Calculated properties

RuTe2 [Pa-3] | PBE (remark: doubtful: the gap is so narrow that the bands may be crossed or inverted) | calculated smallest direct gap 0.339 eV
Fe$_{2}$CoNi [P-6m2], under biaxial strain of -1% in the (11-20) plane | MEAM (force field) | energy relative to the unstrained cell 2.150 meV/atom | mean in-plane stress, positive in tension -3.005 GPa
ThAu$_{2}$Al$_{2}$ [P4/nmm], under biaxial strain of -0.75% in the (110) plane | PET-OMat-S (machine-learned potential) | lowest optical phonon at the zone centre (negative if imaginary) 54.54 cm⁻¹
ZrSi2C2Sn [Imm2] | PBEsol | density of states within about 0.2 eV of the Fermi level 0.523 states/eV per atom
GaAlNP [P3m1] | MACE-MPA-0 (machine-learned potential) | lowest optical phonon at the zone centre (negative if imaginary) 137.3 cm⁻¹
W3MoSe3Te5 [Pm], -0.8% uniaxial strain along [010] | r²SCAN+D3(BJ) | calculated band gap 0.00 eV
Cu$_{2}$In$_{2}$Se$_{3}$S [C2] | SevenNet-l3i5+D3(BJ) (machine-learned potential) | formation energy -0.42 eV per atom
TaSi$_{5}$C$_{6}$ [P3m1], under biaxial strain of +3% in the (0001) plane | PET-OMat-S (machine-learned potential) | volume 11.7 Å³ per atom
Sn$_{3}$Ge$_{4}$Si$_{3}$ [Cm], under biaxial strain of -1% in the (001) plane | MACE-MPA-0 (machine-learned potential) | volume 25.3 Å³ per atom
CuHfTiBi$_{3}$ [Pmm2] | r2SCAN | density of states within about 0.2 eV of the Fermi level 0.656 states/eV per atom
YSc$_{2}$In$_{3}$N$_{6}$ [Imm2] | PET-OMAD-S (machine-learned potential) | volume 12.4 Å³ per atom
LiVO$_{2}$ [R-3m], [0001] axis strained uniaxially by -1% | PBEsol | lowest optical phonon at the zone centre (negative if imaginary) 287.5 cm⁻¹
Sr$_{2}$HgB$_{2}$O$_{6}$ [R-3m], biaxially strained by -3% in the (0001) plane, cell otherwise fixed | PBEsol (remark: doubtful) | hole mass (harmonic mean over directions) 1.163 m_e
2H-MoTe$_{2}$, at p = 0.5 GPa | LDA | calculated smallest direct gap 1.028 eV; vs experiment: MoTe2 (P63/mmc) at ambient pressure: smallest direct gap 1.06 eV (spectroscopic ellipsometry)
Ge$_{5}$Sn$_{3}$ [Pm] | RPBE | density of states within about 0.2 eV of the Fermi level 0.049 states/eV per atom
BaSrTiSnO6 [F-43m] | PBEsol | density 6.248 g/cm³ | mean distance to the nearest neighbour 2.144 Å | lattice constant a 8.032 Å | mean distance from the Sn site to its 6 nearest neighbours 2.059 Å